Q: What does an estimate of Ce³⁺'s light (r²SCAN+U ΔSCF and a learned potential's force constants, scaled to measurement) give for SnBa2S4 (space group P21/c)?
A: The estimated Ce³⁺ 5d→4f emission energy is 2.46 eV.

Q: What does an estimate of Ce³⁺'s light (r²SCAN+U ΔSCF and a learned potential's force constants, scaled to measurement) give for BaSi2O2N2 (space group Pbcn)?
A: The estimated Ce³⁺ 5d→4f emission energy is 3.11 eV.